Crystal	Space group	System	Method	Remark	Result	observed
W3Ti2Si2C7	#160	+1% [0001] uniaxial strain	r2SCAN	-	mean transverse strain -0.322 %	-
Si4GeSn3	#156	(0001) biaxial strain, ε∥ = +1.6%, ε⊥ = 0	r2SCAN+D3(BJ)	-	density of states within about 0.2 eV of the Fermi level 0.024 states/eV per atom; energy relative to the unstrained cell 6.547 meV/atom; mean in-plane stress, positive in tension 2.480 GPa	-
UGeSe	#139	+1.5% [001] uniaxial strain	PBEsol	-	volume 20.6 Å³ per atom	unstrained UGeSe (I4/mmm): volume = 21.87 Å³/atom (diffraction)
Mo3IrN	Pm-3m	-	PBEsol+DMFT	-	largest lasting moment of a d shell in the paramagnet 0.109 μB; largest instantaneous moment of a d shell 1.758 μB; mass enhancement of the quasiparticles 1.114	-
CuInSi2O6	#146	-	HSE06	doubtful	hole mass (harmonic mean over directions) 3.860 m_e	-
B2 PtAl	Pm-3m	-	PBEsol	doubtful: the average over energy may be far from the value at the Fermi level itself, and can even change the other way	density of states within about 0.2 eV of the Fermi level 0.334 states/eV per atom	-
RbCaSbCl6	P312	-	HSE06	-	energy of formation -1.72 eV per atom	-
Cs2AgAuSe2	#187	-	HSE12	-	theoretical smallest direct gap 0.289 eV	-
TlNa2AgO2	#139	-	MS0	-	volume 16.7 Å³ per atom	-
Rb2BaSiSe4	#121	-	LDA	doubtful: it includes the strain energy of another functional's geometry	energy of formation -1.10 eV per atom	-
Ba2Al2O5	#71	-	MACE-MPA-0 (machine-learned potential)	-	energy of formation -2.78 eV per atom	-
V3Co	Pm-3n	-1% biaxial strain in the (110) plane	MEAM (force field)	-	volume 12.8 Å³ per atom	-
Ti2PSb	#194	-	HSE06	-	density of states within about 0.2 eV of the Fermi level 0.273 states/eV per atom	-
Ca3HfMn2O9	#164	fixed Sr3HfMn2O9 cell	r2SCAN	-	net moment 0.00 μB per atom	-
Au8AgSn2	#12	-	r2SCAN	-	density of states within about 0.4 eV of the Fermi level 0.277 states/eV per atom	-
CoNiGa2	#123	P4/mmm ordered phase, 11% dissimilar pairs	HSE06	-	net moment 0.27 μB per atom	-